r2SCAN+U predicts that Ni2NbO5 (P2, #3) (remark: the magnetic order is undecided) has a maximum local moment m_max of 1.70 Bohr magnetons, a magnetization of 0.00 T and an energy of the lowest non-ferromagnetic order relative to the ferromagnetic state of -70 meV per magnetic atom.
r2SCAN+U gives PtTiF4 (Cmcm) (remark: the magnetic order is undecided) a maximum local moment m_max of 0.17 Bohr magnetons, a magnetization of 0.01 T, a magnitude of the spin polarization at the Fermi level of 7 % and an energy of the lowest non-ferromagnetic order relative to the ferromagnetic state of 0.0 meV per magnetic atom.
r2SCAN meta-GGA predicts that Mn2PbAs (P-3m1, #164) has a maximum local moment m_max of 4.10 Bohr magnetons, a magnetization of 0.00 T, a magnitude of the spin polarization at the Fermi level of 0.00 % and an energy of the lowest non-ferromagnetic order relative to the ferromagnetic state of -276.3 meV per magnetic atom.
r2SCAN meta-GGA gives MgVO2 (P2/c, #13) a maximum local moment m_max of 2.06 Bohr magnetons, a magnetization of 0.00 T and an energy of the lowest non-ferromagnetic order relative to the ferromagnetic state of -404 meV per magnetic atom.
r2SCAN+U predicts that BaMoO3 (P4/mmm) has a maximum local moment m_max of 1.05 Bohr magnetons, a magnetization of 0.00 T, a magnitude of the spin polarization at the Fermi level of 0.00 % and an energy of the lowest non-ferromagnetic order relative to the ferromagnetic state of -113 meV per magnetic atom.
r2SCAN+U predicts that cupric chromite (CuCr2O4) (Pnma, #62) has a maximum local moment m_max of 2.43 Bohr magnetons, a magnetization of 0.83 T and an energy of the lowest non-ferromagnetic order relative to the ferromagnetic state of -93 meV per magnetic atom. As measured, CuCr2O4 (Fddd) has an ordered moment of 2.61 μB (for Cr, 2 K, neutron powder diffraction). As measured, CuCr2O4 (spinel) has a saturation moment per atom of 0.103 μB (4.2 K, at 10 kOe).
r2SCAN+U gives inverse spinel cupric ferrite (Imma, #74) a maximum local moment m_max of 3.95 Bohr magnetons, a magnetization of 0.16 T and an energy of the lowest non-ferromagnetic order relative to the ferromagnetic state of -188 meV per magnetic atom. In experiments on CuFe2O4 (phase not stated), the saturation magnetisation is 0.17 T (saturation).
r2SCAN meta-GGA gives Cr2GeO5 (C2/c, #15) a maximum local moment m_max of 2.28 Bohr magnetons, a magnetization of 0.00 T and an energy of the lowest non-ferromagnetic order relative to the ferromagnetic state of -64 meV per magnetic atom.